Simulation summary

With HISS, we obtain for La2MgZnN in P4/mmm an average volume per atom of 23 A^3/atom.
With r2SCAN, we obtain for NbNi6Cd in P4/mmm, no. 123 an average volume per atom of 12 A^3/atom.
With PBEsol, we obtain for In2AuBi3 in Cm an average volume per atom of 28 A^3/atom.
With PET-OMAD-S (machine-learned potential), we obtain for ordered Cs1.5Rb0.5LiP in Pm, no. 6 an average volume per atom of 33 A^3/atom.
Calculations on InGa4P2Sb3 in R3m (at 2 GPa) with PET-MAD-S 1.6 (machine-learned potential) yield an average volume per atom of 26 A^3/atom.
Experiment gives NaBeSb (P63/mmc) a volume of 23.10 Å³/atom (diffraction). Calculations on NaBeSb in P-6m2, no. 187 with ωB97X yield an average volume per atom of 25 A^3/atom.
Calculations on ordered Sn0.5Si0.5O2 in Cmmm, no. 65 ((010) in-plane biaxial strain of +3%) with MACE-MPA-0 (machine-learned potential) yield an average volume per atom of 11 A^3/atom.
Calculations on Hg6S3Se2Te in P-4m2, no. 115 with PET-OMat-S (machine-learned potential) yield an average volume per atom of 30 A^3/atom.
With MS-PBEl, we obtain for CaZrP2O8 in P-3m1, no. 164 an average volume per atom of 14 A^3/atom.
Calculations on Pb4GeS3Se2 in I4mm, no. 107 with optB88-vdW yield an average volume per atom of 28 A^3/atom.
Calculations on SnSi3CGe3 in P3m1, no. 156 with HSE06 yield an average volume per atom of 20 A^3/atom.
With r²SCAN+SOC, we obtain for Pd9InSb2 in P-3m1, no. 164 an average volume per atom of 16 A^3/atom.
Calculations on V2MnIr2Ru in I4mm, no. 107 with HISS (remark: doubtful) yield an average volume per atom of 14 A^3/atom.
Calculations on Nb5Al3 in Cmmm, no. 65 with HISS yield an average volume per atom of 17 A^3/atom.
Calculations on Li2SiTeO6 in R3 with PBEsol yield an average volume per atom of 10 A^3/atom.
With r2SCAN, we obtain for Ta2Si in P-3m1 (-3% biaxial strain in the (10-10) plane) an average volume per atom of 17 A^3/atom.
As measured, K3As (P63/mmc) has a volume of 36.99 Å³/atom (diffraction). With PBEsol, we obtain for Na3As-type potassium arsenide in P63/mmc, no. 194 an average volume per atom of 37 A^3/atom.
With MACE-MPA-0 (machine-learned potential), we obtain for Ca2HfTaN4 in P2/m, no. 10 an average volume per atom of 13 A^3/atom.
Calculations on WSe2O in P4/mmm, no. 123 with LDA yield an average volume per atom of 23 A^3/atom.
With PBE0, we obtain for Al7P2As2Sb3 in R3m, no. 160 an average volume per atom of 25 A^3/atom.
Measurements on unstrained ZnSe (P63mc) find a volume of 22.39 Å³/atom (diffraction). Calculations on wurtzite zinc selenide ([11-20] axis strained uniaxially by +1%) with Stillinger-Weber (force field) yield an average volume per atom of 23 A^3/atom.
With r2SCAN, we obtain for Ba2N2H in C2/c (+2% biaxial strain in the (001) plane) an average volume per atom of 21 A^3/atom.
Calculations on Li3Cl2At in Imm2, no. 44 ((001) in-plane biaxial strain of +2.4%) with PBEsol yield an average volume per atom of 24 A^3/atom.
With PET-OMat-S (machine-learned potential), we obtain for Cd2Ag3 in Immm, no. 71 ([001] axis strained uniaxially by -3%) an average volume per atom of 19 A^3/atom.
Experiment gives VP (P63/mmc) a volume of 13.62 Å³/atom (diffraction). With r2SCAN, we obtain for vanadium phosphide in P63/mmc, no. 194 (initial structure: wurtzite) an average volume per atom of 16 A^3/atom.
Calculations on ordered W0.5Mo0.5Pt in I4/mmm, no. 139 with PBEsol yield an average volume per atom of 15 A^3/atom.
With SevenNet-0 (machine-learned potential), we obtain for PtNiGe2Si2 in R-3m an average volume per atom of 16 A^3/atom.
Calculations on Pb6S5 in C2/m, no. 12 ((001) in-plane biaxial strain of +1%) with HISS yield an average volume per atom of 28 A^3/atom.
Calculations on Hf4RhZn in P4/mmm, no. 123 ((001) in-plane biaxial strain of +2%) with MACE-MPA-0 (machine-learned potential) yield an average volume per atom of 19 A^3/atom.
When CuZn2GaS4 (I-42m) is measured, the volume is 19.03 Å³/atom (299 K, diffraction). Calculations on CuZn2GaS4 in I-42m, no. 121 with r2SCAN yield an average volume per atom of 19 A^3/atom.
With PBE0, we obtain for ordered Li0.5Na0.5AlS2 in I-4, no. 82 an average volume per atom of 21 A^3/atom.
Calculations on MgZrSe2 in P63/mmc, no. 194 with r2SCAN yield an average volume per atom of 20 A^3/atom.